First-principles data

* orthorhombic Au3Sn (space group Pmmn, orthorhombic): DFT (r2SCAN) density ρ 15.42 g/cc, mean nearest-neighbor separation 2.908 Å, lattice parameter a 5.133 Å, lattice parameter b 5.886 Å, c 5.059 Å, mean bond length between the Au site and its 12 nearest neighbours 3.004 Å
* VPt2Al (space group Fm-3m): AM05 lowest q = 0 optical phonon frequency ν_opt (minus sign if imaginary) 41.45 cm^-1
* rhombohedral CdIn2PbCl6 (space group R3, rhombohedral): DFT-PBEsol effective mass of electrons 0.47 m₀
* rhombohedral Sc3GaAlN5 (space group R3m, rhombohedral): DFT (r2SCAN) (remark: doubtful) effective mass of electrons 1.74 m₀
* orthorhombic HfZr2In9 (space group Fmmm, orthorhombic): rev-vdW-DF2 (remark: doubtful: it includes the strain energy of another functional's geometry) E_form -0.19 eV per atom
* MgSc4Zr (space group P4/mmm): DFT (r2SCAN) lattice parameter a 3.248 Å, c 13.70 Å, density ρ 3.393 g/cc, mean nearest-neighbor separation 3.202 Å
* orthorhombic Zn5STe4 (space group Imm2, orthorhombic): DFT (r2SCAN) lattice parameter a 4.227 Å, lattice parameter b 21.16 Å, c 5.941 Å, density ρ 5.433 g/cc, mean nearest-neighbor separation 2.526 Å
* tetragonal WTa2Pt (space group P4/mmm, tetragonal): PET-OMAD-S (machine-learned potential) elastic stiffness constant C44 105.7 GPa, ν (Hill average) 0.362, polycrystalline longitudinal sound velocity 4.318 km/s, transverse sound velocity v_t of the polycrystalline aggregate 2.006 km/s, θ_D from elastic constants 264.6 K
* monoclinic Cs8AsPI2 (space group C2/m, monoclinic): hybrid DFT (HSE06) theoretical bandgap energy 0.40 eV
* hexagonal copper(II) sulfide (CuS) (space group P63mc, hexagonal), +2.4% biaxial strain in the (0001) plane, other dimensions held: DFT (r2SCAN) average DOS within approximately ±0.4 eV of the Fermi level 0.828 states/eV per atom, total energy per atom referenced to zero strain 11.91 meV atom⁻¹, direction-averaged in-plane stress σ_ip (positive for tension) 4.324 GPa
* cubic TaCo2Ga (space group Fm-3m, cubic), -3.6% biaxial strain in the (001) plane: PBEsol+SOC average DOS within approximately ±0.2 eV of the Fermi level 0.730 states/eV per atom, highest spin magnetic moment among all atomic sites 0.635 Bohr magnetons, maximum absolute site-resolved orbital moment m_orb 0.034 Bohr magnetons
* rhombohedral TiV2MoS6 (space group R3, rhombohedral): DFT-PBEsol average DOS within approximately ±0.2 eV of the Fermi level 0.599 states/eV per atom
* hexagonal Mg3Ir2RuIn3 (space group P-62m, hexagonal): SevenNet-l3i5 (machine-learned potential) E_form -0.19 eV per atom
* tetragonal ZrNbCN (space group P4/mmm, tetragonal): SCAN+rVV10 V/N 11.6 Å^3/atom
* InSnI3 (space group C2/m): DFT (LDA) theoretical bandgap energy 1.48 eV
* orthorhombic MgCd2ZnTe4 (space group Amm2, orthorhombic): DFT-PBEsol V/N 32.3 Å^3/atom
* orthorhombic Ca4SeTe3 (space group Cmmm, orthorhombic): SevenNet-l3i5 (machine-learned potential) bulk modulus B_0 37 GPa
* monoclinic Ge2SSe3 (space group Cm, monoclinic), -2.4% biaxial strain in the (001) plane: QSGW theoretical bandgap energy 2.92 eV
* Cu3Au-type Pt3Cd, -1.6% biaxial strain in the (001) plane: r2SCAN+SOC V/N 15.9 Å^3/atom
* orthorhombic SiSSe (space group Cmmm, orthorhombic), at 8 GPa: r2SCAN+D3(BJ) (remark: doubtful) average lattice thermal conductivity at 300 K 13.58 W/(m·K), κ_l,avg (300 K, no isotope scattering) 14.44 W/(m·K)
* trigonal Ga5In3N6As2 (space group P3m1, trigonal): hybrid DFT (HSE06) theoretical bandgap energy 0.00 eV
* La3ZnIn2 (space group P4/mmm), +2.25% biaxial strain in the (001) plane: WC V/N 28.7 Å^3/atom
* Cs2PdSe2 (space group Immm): hybrid DFT (HSE06) theoretical bandgap energy 1.90 eV
* trigonal CdHgZn4Te6 (space group P3m1, trigonal): DFT-PBEsol bulk modulus B_0 46 GPa
* tetragonal Mo2IrRh (space group P4/mmm, tetragonal), +0.8% biaxial strain in the (001) plane: PBEsol+SOC theoretical bandgap energy 0.00 eV
* Heusler ZrPd2Al (space group Fm-3m, cubic): MS-B86bl average DOS within approximately ±0.2 eV of the Fermi level 0.658 states/eV per atom, Fermi velocity averaged over the Fermi surface 4.230 10⁵ m/s
* tetragonal TiIrRhPb (space group I-4m2, tetragonal): vdW-DF3-opt2 theoretical bandgap energy 0.00 eV
* RbAgO2 (space group Pmmm): N12 V/N 17.5 Å^3/atom
* hexagonal WV3C4 (space group P-6m2, hexagonal), on the lattice of WMo3C4: hybrid DFT (HSE06) theoretical bandgap energy 0.00 eV
* cubic magnesium silicide (Mg2Si) (space group Fm-3m, cubic), +2.4% uniaxial strain along [001]: DFT (r2SCAN) V/N 21.6 Å^3/atom; vs observed: unstrained Mg2Si (Fm-3m): volume = 21.22 Å³/atom (diffraction)
* YAl2 (space group P6/mmm): MACE-MPA-0 (machine-learned potential) (remark: without LO-TO splitting) highest-frequency Γ mode without LO–TO splitting 342 cm^-1
* orthorhombic FeNiCo2Ge8 (space group Immm, orthorhombic): DFT-PBEsol (remark: doubtful: the cell and its end members may not have kept one structure) E_mix (ref. FeCoGe4 and NiCoGe4, both Cmmm) 5.988 meV atom⁻¹